Task: estimate the HSE06 result for AgBiOSe (space group P4/nmm).
Answer: calculated smallest direct gap 1.320 eV

Q: What does WC give for MgZrIrIn (space group F4̄3m) (+3% strain along the [110] axis, no transverse cell relaxation)?
A: The calculated smallest direct gap is 1.151 eV.

Q: What does TASK give for Ga₂BP₃ (space group I4̄m2)?
A: The calculated smallest direct gap is 1.201 eV.

Q: What does B3LYP give for Ba₆Se₃TeS₂ (space group C2/m) (biaxially strained by -2% in the (001) plane)?
A: The calculated smallest direct gap is 3.035 eV.

Q: What does LDA give for Ba₂SrPbSe₄ (space group P2/m) (+2.25% (001) biaxial strain, out-of-plane dimension fixed)?
A: The calculated smallest direct gap is 2.220 eV.

Q: What does LDA give for MgTa₂O₆ (magnesium ditantalate) (space group P4₂/mnm) (biaxially strained by -1.5% in the (001) plane)?
A: The calculated smallest direct gap is 3.018 eV.
As measured, unstrained MgTa2O6 (P42/mnm) has a band gap of 4.28 eV (absorption edge in optical transmission).

Task: estimate the SOGGA11-X result for Cd₅HgS₆ (space group P31m).
Answer: calculated smallest direct gap 3.667 eV

Q: What does rev-vdW-DF2 give for Pb₃MgGeTe₅ (space group R3m)?
A: The calculated smallest direct gap is 0.643 eV.

Task: estimate the HSE06 result for KAuSe₂O₈ (space group P1̄) (at the lattice parameters of RbAuSe₂O₈).
Answer: calculated smallest direct gap 3.758 eV

Task: estimate the r²SCAN50 result for Sr4SbTe2Cl (space group I4/mmm) (+2.4% biaxial strain in the (100) plane, other dimensions held).
Answer: calculated smallest direct gap 3.945 eV

Task: estimate the HISS+SOC result for Cu₂GaAlTe₄ (space group I4̄2m).
Answer: calculated smallest direct gap 1.192 eV
In experiments on Cu2GaAlTe4 (alloy, I-42d), the band gap is 1.45 eV (nanostructure).

Q: What does TASK give for Li₄OBr₂ (space group I4/mmm) (+1.5% [110] uniaxial strain)?
A: The calculated smallest direct gap is 7.425 eV.

Q: What does HSE06 give for MgTe (magnesium telluride) (space group P4₂/mnm) (pressure: 1 GPa)?
A: The calculated smallest direct gap is 3.376 eV.
Experiment gives MgTe (zincblende, F-43m) at ambient pressure a band gap of 3.4 eV (direct, low temperature).

Task: estimate the HISS+SOC result for Na₂ThSnS₄ (space group P2/m).
Answer: calculated smallest direct gap 2.181 eV and hole mass (harmonic mean over directions) 0.678 m_e

Task: estimate the HSE06 result for thortveitite (Sc2Si2O7) (space group C2/m) (+1% uniaxial strain along [001]).
Answer: calculated smallest direct gap 6.561 eV

Q: What does HSE06 give for Sr3Sc2Li2O5Se2 (space group I4/mmm)?
A: The calculated smallest direct gap is 4.214 eV.